Computed values

FeTi2CSn (P4/mmm) by GGA-PBE (remark: not the ground state; doubtful) -> net magnetic moment 0.40 μB per atom
ordered W₀.₅Mo₀.₅Se₂ (P6̄m2) by SCAN -> calculated smallest direct gap 1.341 eV [measured: W0.5Mo0.5Se2 (alloy, P63/mmc): smallest direct gap = 1.56 eV (optical absorption at room temperature)]
InGaAlN3 (P63mc) by PET-OMat-S (machine-learned potential) -> bulk modulus 153 GPa
Nb1 Si2 Ti1 (Immm), biaxially strained by +0.5% in the (001) plane by GGA-PBEsol -> longest distance from Si to its first shell of neighbours 2.944 Å, strain normal to the (001) plane -0.503 %
Y2GeHfO7 (Cm) by GGA-PBE -> mean distance from the Hf site to its 4 nearest neighbours 1.976 Å
VW3 (Cmmm) by PET-OMAD-S (machine-learned potential) (remark: without LO-TO splitting) -> highest zone-center phonon frequency 272 cm⁻¹
Fe2 Pd1 Pt1 (Pmmm) by SevenNet-0 (machine-learned potential) -> bulk modulus 132 GPa
Ba2 Bi2 O5 (P2₁/c) by WC (remark: doubtful: it includes the strain energy of another functional's geometry) -> formation energy -1.95 eV per atom